Q: What does SevenNet-l3i5 (machine-learned potential) give for Cr1 Mo1 Ni2 Ti4 [P4/mmm, tetragonal]?
A: The shear modulus (Hill average) is 41.06 GPa, the Young's modulus (Hill average) is 113.9 GPa, the elastic constant C11 is 226.7 GPa, the elastic constant C12 is 155.1 GPa, the elastic constant C13 is 134.4 GPa and the elastic constant C33 is 217.3 GPa.

Q: What does r²SCAN give for BaGeSi [P213]?
A: The energy of formation is -0.50 eV per atom.

Q: What does DD-PBE0 give for Br1 Cl1 O2 Rb6 [Cmmm, orthorhombic] (in the K6O2ClBr lattice)?
A: The calculated smallest direct gap is 3.220 eV.

Q: What does r²SCAN give for Co1 Ni1 Si2 Zr2 [R-3m, rhombohedral]?
A: The energy of formation is -0.31 eV per atom.

Task: estimate the r²SCAN result for C6H16I2N2Pd [C2/c, monoclinic] (under 4 GPa).
Answer: mean electron mass 1.02 electron masses

Q: What does r2SCAN+D3(BJ) give for Lu1 Se5 [Cmcm, orthorhombic] (under 4.5 GPa)?
A: The longest distance from Se to its first shell of neighbours is 2.966 Å and the change in volume is -11.47 %.

Task: estimate the MACE-MPA-0 (machine-learned potential) result for La6 O6 S2 Se1 [P-31m, trigonal] (in the Yb6O6SeS2 lattice) (remark: doubtful: it relaxed to a cell whose proportions differ from the given one's by over 8%).
Answer: elastic constant C44 59.36 GPa, Poisson's ratio (Hill average) 0.348, longitudinal speed of sound in a polycrystal 5.721 km/s, transverse speed of sound in a polycrystal 2.761 km/s and elastic Debye temperature 350.2 K

Q: What does AM05 give for Hf3TiCr2Si4 [Amm2]?
A: The density of states within about 0.2 eV of the Fermi level is 0.521 states/eV per atom.

Task: estimate the PBEsol result for beta-uranium disilicide [P6/mmm, hexagonal].
Answer: volume 17.3 Å³ per atom
As measured, it has a volume of 20.08 Å³/atom (diffraction).

Task: estimate the HSE06 result for C1 Cr4 O1 Zn2 [P-3m1, trigonal] (remark: not the ground state; doubtful).
Answer: volume 10.6 Å³ per atom

Task: estimate the r²SCAN result for B2Al5P7 [R3m] (at 4 GPa).
Answer: change in volume -3.695 %

Task: estimate the PET-OMAD-S (machine-learned potential) result for Al3 Ga1 La2 Pd4 [P-4m2, tetragonal] (-1.2% strain applied along the [001] axis).
Answer: energy relative to the unstrained cell 0.038 meV/atom and uniaxial stress, positive in tension 0.012 GPa

Q: What does HSE06 give for Co1 Cu1 Ni2 Rh4 [P4mm, tetragonal]?
A: The calculated band gap is 0.00 eV.

Task: estimate the r²SCAN result for Cr1 Fe1 O6 Sr4 [C2/m, monoclinic] (+1.6% strain applied along the [001] axis).
Answer: net moment 0.00 μB per atom

Q: What does B1WC give for Hf1 S1 Se1 [C2/m, monoclinic] (under 3 GPa)?
A: The calculated band gap is 1.10 eV.

Q: What does HSE06 give for Lu1 N2 Y1 [P-3m1, trigonal]?
A: The onset of strong absorption (10 per μm) is 1.794 eV, the reflectance at 589 nm is 29.37 %, the refractive index at 589 nm is 2.987, the refractive index at 193 nm is 2.459 and the extinction coefficient at 193 nm is 0.946.

Q: What does PBEsol give for Pt1 Ru1 [Pmma, orthorhombic] (in the FePt lattice)?
A: The density of states within about 0.4 eV of the Fermi level is 1.318 states/eV per atom.

Q: What does HSEsol give for Cd1 Pd2 Zn1 [Fm-3m, cubic] (remark: without LO-TO splitting)?
A: The top optical phonon is 188 cm⁻¹.

Q: What does PBEsol+DMFT give for rutile vanadium dioxide [P4_2/mnm, tetragonal]?
A: The largest lasting moment of a d shell in the paramagnet is 0.656 μB, the largest instantaneous moment of a d shell is 1.574 μB and the mass enhancement of the quasiparticles is 2.053.

Task: estimate the HSE06 result for Al5 In2 P5 Sb2 [R3m, rhombohedral].
Answer: volume 24.3 Å³ per atom

Q: What does HSE06 give for Cd5 Hg1 S4 Se2 [P3m1, trigonal]?
A: The calculated band gap is 1.30 eV.

Task: estimate the mBEEF result for F6 Mg1 Rh1 [R-3, rhombohedral].
Answer: largest spin moment on one atom 0.737 μB

Task: estimate the r²SCAN result for Co1 Fe3 [Immm, orthorhombic].
Answer: lattice constant a 2.833 Å, lattice constant b 4.011 Å, lattice constant c 8.087 Å, density 8.183 g/cm³ and mean distance to the nearest neighbour 2.444 Å

Q: What does HSE06 give for NaCl-type cadmium telluride (biaxially strained by +0.75% in the (110) plane)?
A: The volume is 28.2 Å³ per atom.
In the lab, unstrained CdTe (F-43m) shows a volume of 34.01 Å³/atom (diffraction).